We ran DFT (PBEsol) on Hg4SeTe2S (No. 6) and found that its volume is 30.7 Å³ per atom.
We ran DFT (PBEsol) on InGaMgO4 (No. 160) and found that its a is 3.341 angstrom and its unit-cell edge length c is 25.28 angstrom.
When the (010) surface plane of TiCoNi2Al2 (No. 38) (8.1-Å-thick slab) is calculated with r2SCAN+rVV10, the N(E) within ~0.2 eV of EF is 0.720 states/eV per atom.
When the (110) surface plane of fluorite-type Al2Cu (No. 225) (6.1-Å-thick slab) is calculated with DFT-LDA (remark: doubtful: it includes the strain energy of another functional's geometry), the specific surface energy is 1.51 J/m².
We ran rev-vdW-DF2 on Au substituting for Hg in LiMgPdHg (F-43m) (1 in 8) and found that its N(E) within ~0.4 eV of EF is 0.337 states/eV per atom.
We ran AM05 on LiSc (No. 123) and found that its N(E) within ~0.2 eV of EF is 1.186 states/eV per atom and its Fermi-surface average of vF is 2.849 10⁵ m/s.
We ran DFT (PBEsol) on a neutral Al vacancy (next to 6 Al, 3 Co and 3 Cu) in CoNiCu2Al6 (No. 156) (30-atom supercell, elemental reference states) and found that its formation energy is 2.90 eV.
We ran DFT (PBEsol) on SiSn (Pmma) and found that its ΔHf is 0.15 eV atom⁻¹.
We ran rev-vdW-DF2 on a sheet of Nb3MoS8 (No. 8) (1-layer slab) and found that its cleavage energy Ecl is 0.46 J/m².
We ran DFT (PBE) on a neutral Y-on-Sc antisite in YSc2N3 (No. 164) (calculated in a cell of 24 atoms) and found that its N(E) within ~0.4 eV of EF is 0.039 states/eV per atom.
When RhAl (No. 166) is calculated with DFT (PBEsol) (remark: doubtful), the N(E) within ~0.4 eV of EF is 0.300 states/eV per atom.
We ran DFT-LDA on a (110) film of InAs (approx. thickness 13 Å, N instead of the outermost As) and found that its electron work function is 4.80 eV.
When the (001) surface plane of Si-II (6.6-Å-thick slab) is calculated with DFT (PBEsol), the average nearest-neighbor distance ⟨dNN⟩ is 2.418 angstrom, the film thickness measured between the outermost atomic centers is 5.389 angstrom and the minimum nearest-neighbour distance is 2.383 angstrom.
When a sheet of SnO (No. 31) (4 ML) is calculated with r2SCAN+rVV10, the ionization potential is 5.23 eV. As measured, SnO (P4/nmm) has an ionisation energy of 4.65 eV (film, p-type, measured in air, photoelectron spectroscopy in air).
We ran revPBE+D3(BJ) on CuO (No. 131) and found that its N(E) within ~0.2 eV of EF is 0.566 states/eV per atom and its Fermi-surface average of vF is 2.904 10⁵ m/s.
We ran PBE0@PBE on a sheet of TaIrS4 (No. 31) (1-layer slab) and found that its conduction band minimum below the vacuum level is 4.68 eV.
We ran PBE+D3(BJ) on Bi2Sb2Se3STe2 (No. 6) and found that its reciprocal of the direction-averaged inverse hole effective mass is 0.178 m0 and its alloy formation enthalpy from the P2/m parent compounds BiSbSe2Te and BiSbS2Te is 0.983 meV per atom.
We ran rev-vdW-DF2 on a sheet of SnCdSSe (No. 160) (1-layer slab) (remark: doubtful) and found that its ionization potential is 5.74 eV.
We ran DFT (PBEsol) on the (100) surface of In3P2As (I-4m2) (6.3 Å film) and found that its average nearest-neighbor distance ⟨dNN⟩ is 2.552 angstrom, its film thickness measured between the outermost atomic centers is 4.822 angstrom and its minimum nearest-neighbour distance is 2.521 angstrom.
We ran DFT-LDA on the (010) surface plane of double perovskite MgLa2TiO6 (11.3-Å-thick slab) (remark: doubtful: it includes the strain energy of another functional's geometry) and found that its specific surface energy is 1.41 J/m².
When substitutional P on the N site in wurtzite BN (1-in-24 replacement) is calculated with DFT (PBEsol), the calculated max. energy gap near EF is 4.275 eV and the calculated energy gap between occupied and unoccupied states is 4.275 eV. Measurements on undoped BN (hexagonal, P63/mmc) find a band gap of 5.97 eV (single crystal).
We ran DFT (PBEsol) on the (10-10) surface plane of CsC8 (No. 191) (17.2-Å-thick slab) and found that its calculated Eg is 0.00 eV. In the lab, bulk CsC8 (phase not stated) shows a band gap of 0 eV (a metal, no gap).
When a sheet of Cr3PtSe8 is calculated with r2SCAN meta-GGA, the N(E) within ~0.4 eV of EF is 0.500 states/eV per atom, the spin polarization near EF is 51.96 % and the maximum atom-resolved spin moment is 2.697 Bohr magnetons.
When a neutral Ga interstitial in InGaSSe (P-6m2) (32-atom cell) is calculated with PBE+D3, the calculated max. energy gap near EF is 0.853 eV and the calculated energy gap between occupied and unoccupied states is 0.000 eV.
We ran PBE+D3(BJ) on a sheet of TiZrPTe2 (No. 160) (2 ML) and found that its cleavage energy Ecl is 0.64 J/m².
We ran rVV10 on WMoO6 (No. 26) and found that its ΔHf is -2.18 eV atom⁻¹.
We ran DFT (PBEsol) on Ir2Cu (No. 140) and found that its volume is 13.5 Å³ per atom.
When trirutile Fe2TeO6 is calculated with PET-OMat-S (machine-learned potential) (remark: not the ground state), the volume is 11.2 Å³ per atom. As measured, it has a volume of 10.69 Å³/atom (diffraction).
When a neutral Al vacancy in Ga2AlPAs2 (No. 119) ((001) biaxial strain ε = +2% (indexed on the ordered crystal's axes), 30 atoms per cell) is calculated with DFT (PBE) (remark: doubtful: the moment doesn't fit the electron count, so bands are partly filled on this k-mesh), the total spin moment ms of the cell is 0.699 Bohr magnetons and the maximum atom-resolved spin moment is 0.051 Bohr magnetons.
We ran PBE+D3(BJ) on a neutral Mo vacancy in WMoS2Se2 (No. 187) (24-atom supercell, elemental reference states) and found that its formation energy is 6.81 eV.
When a neutral S vacancy in orthorhombic InS (Pnnm) (32-atom cell) is calculated with DFT-LDA (remark: doubtful), the calculated max. energy gap near EF is 0.418 eV and the calculated energy gap between occupied and unoccupied states is 0.418 eV. In the lab, undoped InS (Pnnm) shows a band gap of 1.9 eV (single crystal, 300 K, optical measurements).
When a sheet of rhombohedral Bi2Se3 (2 ML) is calculated with HSE06@PBE, the ionization potential is 5.76 eV.